Within PBEsol, BaSrMo2O6 (space group P4/mmm) (-1% biaxial strain in the (110) plane) is found to have a computed band-gap energy of 0.00 eV.
Within GFN1-xTB (tight binding), NbS2 (space group P-3m1) (+2% biaxial strain in the (0001) plane) is found to have an average volume per atom of 15.8 Å³ per atom.
Within r2SCAN+SOC, Pb2CuCdO4 (space group P4/mmm, #123) (at p = 1.5 GPa) is found to have a computed band-gap energy of 0.00 eV.
cubic Laves phase LaAl2 (space group Fd-3m) (at 1.5 GPa) was studied in PET-OMAD-S (machine-learned potential), where its average volume per atom equals 21.1 Å³ per atom.
Within PET-MAD-S 1.6+D3(BJ) (machine-learned potential), marcasite-type RuSb2 ((001)-plane biaxial strain: +2.4%) (remark: without LO-TO splitting) is found to have a top zone-centre optical mode of 222 cm^-1.
HgSe (space group P3221) was studied in PBE (remark: doubtful), where its average volume per atom equals 29.9 Å³ per atom. Experimentally, HgSe (F-43m) has a volume of 28.15 Å³/atom (diffraction).
Al4SbAs3 (space group P-43m) (+1.5% uniaxial strain along [001]) was studied in PBE, where its hole conductivity effective mass (directional harmonic mean) equals 0.186 m_0, its E_strain equals 1.186 meV/atom and its longitudinal stress in uniaxial tension (+) or compression (−) equals 1.041 GPa.
WMoS2Se2 (space group P3m1) (+2.4% biaxial strain in the (0001) plane, other dimensions held) was studied in SevenNet-l3i5+D3(BJ) (machine-learned potential) (remark: without LO-TO splitting), where its top zone-centre optical mode equals 411 cm^-1.
Within r2SCAN+D3(BJ), Ge3SiO8 (space group R-3) (-1.2% biaxial strain in the (0001) plane) is found to have a hole conductivity effective mass (directional harmonic mean) of 1.219 m_0.
fluorite-type PtGa2 ((001)-plane biaxial strain: +1.6%) was studied in r2SCAN, where its frequency of the lowest Γ-point optical mode (negative values denote imaginary frequencies) equals 156.7 cm^-1.
ZnInAlO4 (space group Imma, #74) was studied in PBE, where its average electron effective mass equals 0.24 m_0.
Ga-I (at p = 8 GPa) was studied in r2SCAN, where its frequency of the lowest Γ-point optical mode (negative values denote imaginary frequencies) equals 85.78 cm^-1.
ordered GeS0.5Te0.5 (space group Pm, #6) was studied in WC, where its computed band-gap energy equals 0.00 eV.
TaNbP2 (space group Imm2) (-3% biaxial strain in the (010) plane) was studied in PBE, where its average volume per atom equals 15.4 Å³ per atom.
Cd3SeTe2 (space group P3m1, #156) was studied in PET-OMAD-S (machine-learned potential), where its bulk modulus B_0 equals 43 GPa.
Within PET-OMat-S (machine-learned potential), Ti6BC3 (space group Amm2, #38) is found to have a bulk modulus B_0 of 189 GPa.
A free-standing 2D crystal of PtS2 (with the lattice vectors of PtSe2) was studied in PBE, where its computed band-gap energy equals 1.39 eV.
Within PBE, ordered AlP0.5Sb0.5 (space group P-4m2, #115) is found to have a computed min. direct gap of 0.612 eV.
Within SCAN, double perovskite Ba2MgWO6 is found to have an average volume per atom of 13.3 Å³ per atom. When it is measured, the volume is 13.35 Å³/atom (diffraction).
Within PBE, CoAsP (space group P21, #4) ((001) plane strained biaxially by -3.6%, remaining dimensions unchanged) is found to have an average distance from each atom to its closest neighbor of 2.220 Å, a shortest P–neighbor distance in the first coordination shell of 2.202 Å and a longest P–X distance (X = first-shell neighbor) of 2.378 Å.
Pt2NiAg2Cu7 (space group Pmm2) was studied in EAM (force field) (remark: without LO-TO splitting), where its top zone-centre optical mode equals 252 cm^-1.
SrCdSnH2 (space group P3m1, #156) was studied in vdW-DF-cx, where its modulus of rigidity (Hill average) equals 28.23 GPa, its VRH Young's modulus equals 69.93 GPa, its C11 equals 99.31 GPa, its C12 equals 40.39 GPa, its C13 equals 25.17 GPa and its C33 equals 50.61 GPa.
GaSb2P3 (space group I-4m2, #119) was studied in PET-OMAD-S (machine-learned potential), where its E_f equals 0.22 eV atom⁻¹.
Within PBEsol+D3(BJ), GaAl5P3As3 (space group P3m1, #156) ((0001)-plane biaxial strain: -1%) is found to have a hole conductivity effective mass (directional harmonic mean) of 0.302 m_0, an E_strain of 2.431 meV/atom and a half-trace of the in-plane stress tensor (compression negative) of -1.832 GPa.
ordered HgS0.5Se0.5 (space group Cm, #8) was studied in LDA, where its average volume per atom equals 26.4 Å³ per atom.
Within PBEsol, ordered In0.5Al0.5N (space group R3m, #160) (at p = 8 GPa) (remark: doubtful) is found to have a static k value of 10.4.
Within LDA, cubic perovskite NaTaO3 (sheared by +4.5% between the [110] and [001] axes) is found to have a computed min. direct gap of 2.786 eV. When unstrained NaTaO3 (Pnma) is measured, the band gap is 3.91 eV.
Within PET-OMat-S (machine-learned potential), Ru3SnC (space group Pm-3m, #221) is found to have an average volume per atom of 13.7 Å³ per atom.
Within MACE-MPA-0 (machine-learned potential), Sr2HgCrS4 (space group P4/mmm, #123) (sheared by +3% between the [001] and [100] axes) is found to have an E_strain of -1.368 meV/atom and a τ_shear of -0.111 GPa.
Within PBEsol, Mn3S2Se (space group I-4m2, #119) (ferromagnetic) (remark: doubtful) is found to have a mean density of states in a window of roughly ±0.4 eV centred on E_F of 0.546 states/eV per atom and a spin polarisation near the Fermi level of -21.75 %.
Within LDA, simple cubic Bi is found to have an average volume per atom of 32.8 Å³ per atom. In experiments on Bi (R-3m), the volume is 35.39 Å³/atom (diffraction).
Al3Ta3N8 (space group P-6, #174) (at p = 5 GPa) was studied in LDA, where its average electron effective mass equals 0.80 m_0.